Simulation summary

Task: estimate the PBE+D3(BJ) result for TaWSSe3 (P3m1).
Answer: compression modulus 57 GPa

Task: estimate the SevenNet-0 (machine-learned potential) result for MgZnSc4N4F4 (F-43m).
Answer: compression modulus 105 GPa

Task: estimate the rev-vdW-DF2 result for the tetragonal germanium disulphide(110) surface (I-42d) (film thickness 9.8 Å).
Answer: electron affinity 4.43 eV

Task: estimate the PBE+rVV10L result for monoclinic KO3Cl (P21/m).
Answer: theoretical largest spacing between adjacent energy levels near the Fermi level 5.447 eV and theoretical occupied-unoccupied gap 5.447 eV
Measurements on it find a band gap of 8.0 eV (reflection and photoemission yield spectra).

Q: What does GGA-PBEsol give for the (110) surface of Rb2BrI (P4/mmm) (14.2 Å film)?
A: The electron affinity is 1.73 eV.

Q: What does r²SCAN+D3(BJ)-ATM give for As(i) (q = 0) in Ga10AlInP10As2 (P1) (24 atoms/cell) (remark: doubtful: the moment doesn't fit the electron count, so bands are partly filled on this k-mesh)?
A: The total spin magnetic moment of the cell is 0.547 Bohr magnetons and the maximum site-projected spin moment is 0.091 Bohr magnetons.

Q: What does MACE-MPA-0 (machine-learned potential) give for Pt3PdBi3Sb5 (P1)?
A: The heat of formation is -0.36 eV atom⁻¹.

Q: What does r²SCAN give for Ba2ZrTiO6 (Fm-3m)?
A: The heat of formation is -3.51 eV atom⁻¹.

Task: estimate the GGA-PBEsol result for V(W) (q = 0) in ω-tungsten diboride (48 atoms/cell).
Answer: density of electronic states g(E) within roughly 0.4 eV on either side of the Fermi level 0.265 states/eV per atom

Q: What does HSE06@PBE give for a two-dimensional crystal of Sb2Se3 (diantimony triselenide) (Pnma) (2 ML)?
A: The theoretical electronic band gap is 1.20 eV.
As measured, bulk Sb2Se3 (orthorhombic, Pnma) has a band gap of 1.2 eV.

Q: What does PBE+D3(BJ) give for a neutral In vacancy in InGaN2 (P3m1) (36-atom cell)?
A: The total spin magnetic moment of the cell is 3 Bohr magnetons and the maximum site-projected spin moment is 0.824 Bohr magnetons.

Q: What does DFT-LDA give for the (110) surface of AlSb (Cmcm) (4.2 Å film) (remark: doubtful)?
A: The vacuum work function is 5.27 eV.
As measured, AlSb (F-43m) has a work function of 4.86 eV (single crystal, (110) face, p-type, cleaved facet).

Task: estimate the GGA-PBE result for the (100) surface of LiInO2 (I41/amd) (10.8 Å film).
Answer: electron affinity 3.64 eV

Task: estimate the GGA-PBEsol result for Se(Te) (q = 0) (site 3 of 3) in Cd6SSe2Te3 (P3m1) (36 atoms/cell).
Answer: theoretical occupied-unoccupied gap 0.073 eV

Task: estimate the GGA-PBE result for N substituting for O (next to 2 Hf) in GeHf2O6 (C222) (16.7% N).
Answer: total spin magnetic moment of the cell 1 Bohr magnetons and maximum site-projected spin moment 0.530 Bohr magnetons

Q: What does PET-OMAD-S (machine-learned potential) give for PtCu3 (Pm-3m)?
A: The V/N is 12.3 Å³ per atom.

Task: estimate the r²SCAN result for the B2 ScAl(110) surface (film thickness 21.3 Å).
Answer: vacuum work function 3.71 eV

Q: What does GGA-PBE give for Ag2BrCl (P4/mmm)?
A: The one-third of the trace of the high-frequency dielectric tensor is 5.394 and the long-wavelength index of refraction (isotropic average) is 2.322.

Q: What does SCAN give for the (010) surface of Cd3Zn2Se4Te (Cm) (8.6 Å film)?
A: The theoretical electronic band gap is 1.79 eV.

Q: What does GGA-PBE give for AlPO4 (P21)?
A: The heat of formation is -2.56 eV atom⁻¹.
In experiments on AlPO4 (phase not stated), the formation enthalpy is -1733 kJ/mol, or -2.994 eV/atom (298 K).

Q: What does GGA-PBEsol give for a neutral Si-on-W antisite (next to 2 Ge and 8 Si) in W2Si3Ge (Amm2) (36-atom cell, from the pure elements)?
A: The defect formation enthalpy ΔH_f is 4.38 eV.

Task: estimate the GGA-PBE result for S(W) (q = 0) in a sheet of WSSe (36-atom supercell, elemental reference states).
Answer: defect formation enthalpy ΔH_f 6.08 eV

Q: What does CHGNet 0.3.0+D3(BJ) (machine-learned potential) give for the (0001) surface of Ga2Se3 (gallium sesquiselenide) (P6122) (film thickness 9.6 Å)?
A: The γ_surf is 0.25 J m⁻².

Q: What does GGA-PBE give for W(Ag) (q = 0) (site 1 of 2) in Ag2GeWSe6 (R3) (30-atom supercell, elemental reference states) (remark: doubtful: it includes the strain energy of another functional's geometry)?
A: The defect formation enthalpy ΔH_f is 0.40 eV.